CsSnI<sub>3</sub> (cesium tin iodide) [Cmcm] | DFT-HSE06 | theoretical band gap: 2.4 eV
Ru<sub>2</sub>PtNiAl<sub>4</sub> [P4mm] | PBEsol+DMFT | largest lasting moment of a d shell in the paramagnet: 0.091 μB | largest instantaneous moment of a d shell: 1.366 μB | mass enhancement of the quasiparticles: 1.121
Pd<sub>4</sub>CuIn<sub>5</sub> [P3m1] | LAK | density of states within about 0.2 eV of the Fermi level: 0.402 states/eV per atom
Cs2AgInCl6 double perovskite [Fm-3m] | DFT-PBEsol | volume: 28 Å³/atom [experiment: volume 28.68 Å³/atom (213 K, diffraction)]
BiTe (bismuth monotelluride) [P6<sub>3</sub>/mmc] | DFT (LDA) | theoretical band gap: 0.0 eV
TiNb2Ru4Al [R-3m] | PBEsol+DMFT | theoretical band gap: 0.0 eV
Ti<sub>4</sub>CoCu [P4/mmm], -1% biaxial strain in the (110) plane | DFT-PBEsol | volume: 14 Å³/atom
Sr<sub>2</sub>Cu<sub>2</sub>MgO<sub>2</sub>Se<sub>2</sub> [I4/mmm] | DFT-PBEsol | theoretical band gap: 1.2 eV
monoclinic Ni<sub>2</sub>Ru<sub>2</sub>MoTaSi<sub>6</sub> [Cm, no. 8], under uniaxial strain of +3% in the [001] direction, other dimensions fixed | DFT-PBEsol | density of states within about 0.4 eV of the Fermi level: 0.410 states/eV per atom | energy relative to the unstrained cell: 9.267 meV/atom | uniaxial stress, positive in tension: 6.744 GPa
SnHg3Se4 [I4/mmm] | DFT-r2SCAN | volume: 24 Å³/atom
zinc-blende cadmium sulphide, +0.75% shear strain between [110] and [001] | DD-RSH-CAM | theoretical smallest direct gap: 2.583 eV [experiment: unstrained CdS (sphalerite, F-43m): band gap 2.42 eV (298 K)]
RuCo<sub>4</sub>Ag<sub>3</sub> [Pmmm], on the lattice of RuCo4Ni3 | DFT-r2SCAN | magnetic moment: 1.0 μB/atom
C14H8S6 [P21/c], at 2 GPa | rVV10 | hole mass (harmonic mean over directions): 1.911 m_e
PbHfS<sub>3</sub> [R-3], on the lattice of BaHfS3 | DFT-HSE06 | mean distance to the nearest neighbour: 2.622 Å | mean distance from the Pb site to its 6 nearest neighbours: 3.067 Å
Cu<sub>5</sub>Al<sub>2</sub> [I4/mmm], at 2.5 GPa | r2SCAN+SOC | theoretical band gap: 0.0 eV
Hf<sub>2</sub>Rh<sub>2</sub>GaAl [P-6m2] | DFT-r2SCAN | density of states within about 0.2 eV of the Fermi level: 0.619 states/eV per atom